Simulation summary

cubic Laves phase CaPd2 by GGA-PBE => electronic DOS in a window of about ±0.2 eV centered on the Fermi energy 0.564 states/eV per atom
Fe3Sn in P63/mmc, antiferromagnetic order between adjacent (0001) planes by PW91 => electronic DOS in a window of about ±0.2 eV centered on the Fermi energy 0.946 states/eV per atom, largest on-site spin moment 1.994 μ_B [experiment: Fe3Sn (P63/mmc): ordered moment = 2.2 μB (for Fe, saturation magnetisation)]
Ta3NbC4 in C2/m, [001] axis strained uniaxially by +0.5% by GGA-PBE => electronic DOS in a window of about ±0.2 eV centered on the Fermi energy 0.340 states/eV per atom, energy relative to the unstrained structure 0.400 meV per atom, axial stress under uniaxial loading (tensile positive) 2.362 GPa
Ti3Zn in Pmm2 by GGA-PBE => electronic DOS in a window of about ±0.2 eV centered on the Fermi energy 1.088 states/eV per atom, mean magnitude of the group velocity on the Fermi surface 1.432 10⁵ m/s
Mg2ScTa in Pmm2, (001) in-plane biaxial strain of +2% by GGA-PBEsol => electronic DOS in a window of about ±0.2 eV centered on the Fermi energy 0.912 states/eV per atom, energy relative to the unstrained structure 4.768 meV per atom, half-trace of the in-plane stress tensor (compression negative) 2.249 GPa
RuTaAg2 in Imm2, at 3 GPa by r²SCAN => electronic DOS in a window of about ±0.2 eV centered on the Fermi energy 0.489 states/eV per atom, mean magnitude of the group velocity on the Fermi surface 4.110 10⁵ m/s
SnS2 in Fm-3m by GGA-PBE => electronic DOS in a window of about ±0.2 eV centered on the Fermi energy 0.932 states/eV per atom
NbMoRuAu in F-43m, under an applied pressure of 2 GPa by GGA-PBEsol => electronic DOS in a window of about ±0.2 eV centered on the Fermi energy 1.547 states/eV per atom, mean magnitude of the group velocity on the Fermi surface 2.454 10⁵ m/s
umangite (Cu3Se2), (001) in-plane biaxial strain of +1% by r2SCAN+D3(BJ)-ATM => electronic DOS in a window of about ±0.2 eV centered on the Fermi energy 0.843 states/eV per atom
In2AlN2As in Imm2, in the In2GaN2As lattice by GGA-PBEsol => electronic DOS in a window of about ±0.2 eV centered on the Fermi energy 0.041 states/eV per atom
Pt3NiGeSi3 in Pm by r²SCAN => electronic DOS in a window of about ±0.2 eV centered on the Fermi energy 0.262 states/eV per atom
gamma-TiCu by GGA-PBEsol => electronic DOS in a window of about ±0.2 eV centered on the Fermi energy 0.599 states/eV per atom